Simulation summary

Q: What does SevenNet-l3i5 (machine-learned potential) give for ilmenite-type ZnSnO3 (R-3) (+1.5% biaxial strain in the (0001) plane)?
A: The volume is 12 Å³/atom.

Task: estimate the PET-OMat-S (machine-learned potential) result for MgSr5 (P4/mmm, No. 123).
Answer: volume 49 Å³/atom

Task: estimate the r2SCAN meta-GGA result for InHf2C (R-3m, No. 166).
Answer: volume 18 Å³/atom

Q: What does DFT (PBEsol) give for Co3Si (P63/mmc, No. 194) (biaxially strained by +3% in the (10-10) plane)?
A: The volume is 10 Å³/atom.

Q: What does DFT (PBEsol) give for Cu4IrTa (F-43m, No. 216)?
A: The volume is 12 Å³/atom.

In the lab, PtGeSe (Pca21) shows a volume of 18.24 Å³/atom (diffraction).
Task: estimate the PET-MAD-S 1.6 (machine-learned potential) result for PtGeSe (Pca21, No. 29).
Answer: volume 19 Å³/atom

Q: What does vdW-DF2 give for chalcopyrite CuBS2?
A: The volume is 15 Å³/atom.

Q: What does DFT-LDA give for HgYCsF6 (P312, No. 149) (-1% uniaxial deformation along [0001])?
A: The volume is 20 Å³/atom.

Q: What does r2SCAN meta-GGA give for Ag4S3O3 (P1, No. 1)?
A: The volume is 17 Å³/atom.

Q: What does HSE06 hybrid DFT give for Au5La (F-43m, No. 216)?
A: The volume is 20 Å³/atom.

In the lab, unstrained SiO2 (Cc) shows a volume of 14.65 Å³/atom (diffraction).
Task: estimate the mBEEF result for SiO2 (Cc, No. 9) (biaxially strained by -0.8% in the (010) plane).
Answer: volume 15 Å³/atom

Q: What does DFT-LDA give for BeMgGe2P4 (I-4, No. 82) (biaxially strained by -3.6% in the (001) plane)?
A: The volume is 18 Å³/atom.

Q: What does MACE-MPA-0 (machine-learned potential) give for CoIrV (P63/mmc, No. 194)?
A: The volume is 13 Å³/atom.

Q: What does DFT-LDA give for In2Ga3AsP4 (R3m)?
A: The volume is 22 Å³/atom.

Task: estimate the MACE-MPA-0 (machine-learned potential) result for Ru3Hf5 (P4/mmm, No. 123).
Answer: volume 18 Å³/atom

Task: estimate the r2SCAN meta-GGA result for Al3NiIr2Ti3 (P-62m, No. 189) (biaxially strained by +3% in the (0001) plane).
Answer: volume 15 Å³/atom

Q: What does WC give for YGa6AlN8 (P-42m)?
A: The volume is 12 Å³/atom.

Q: What does r²SCAN+rVV10 give for GaCaP (P4/nmm, No. 129)?
A: The volume is 23 Å³/atom.

Task: estimate the SevenNet-l3i5 (machine-learned potential) result for NbPt4 (I4/m).
Answer: volume 16 Å³/atom

Task: estimate the r2SCAN meta-GGA result for Y2C3N6 (C2/m, No. 12) (biaxially strained by +1.2% in the (001) plane).
Answer: volume 13 Å³/atom

Task: estimate the r2SCAN meta-GGA result for Ga2Te5 (I4/m, No. 87).
Answer: volume 33 Å³/atom

Task: estimate the r2SCAN meta-GGA result for Mn6V4TiHf (I4/mmm, No. 139) (remark: doubtful).
Answer: volume 15 Å³/atom

Measurements on Mn2EuSb2 (P-3m1) find a volume of 27.71 Å³/atom (diffraction).
Q: What does MACE-MPA-0 (machine-learned potential) give for Mn2EuSb2 (P3m1, No. 156)?
A: The volume is 28 Å³/atom.

Task: estimate the PET-MAD-S 1.6 (machine-learned potential) result for Al2GaP3 (P3m1, No. 156) (at 2 GPa).
Answer: volume 20 Å³/atom